Computed values

[HSE06 hybrid DFT] Ge2SeTe (Pmn21), (010) biaxial strain, ε = +2.4%: computed energy band gap = 1.17 eV
[AM05] Sc2Cu6Ge (C2/m), uniaxial strain ∥ [100]: -1.5%: computed energy band gap = 0.00 eV
[GW (G0W0 from r2SCAN)] monoclinic AgCNS, uniaxial strain ∥ [100]: +1.5%: computed energy band gap = 3.81 eV; vs measured: AgCNS (C2/c): band gap 3.4 eV (powder, nanostructure, diffuse reflectance)
[vdW-DF3-opt2] NbNiSi3 (Cmmm), uniaxial strain ∥ [001]: -1.6%: computed energy band gap = 0.00 eV
[WC] Sc4Co2NiZn (R-3m), +1.5% uniaxial strain along [1-100]: computed energy band gap = 0.00 eV
[HSE06+D3(BJ)] CuS2C2O6F6 (P-1), uniaxial strain ∥ [010]: -1%: computed energy band gap = 3.83 eV
[r2SCAN meta-GGA] InIrF6 (R-3): computed energy band gap = 2.24 eV
[AM05] SrRh2Si2 (I4/mmm): computed energy band gap = 0.00 eV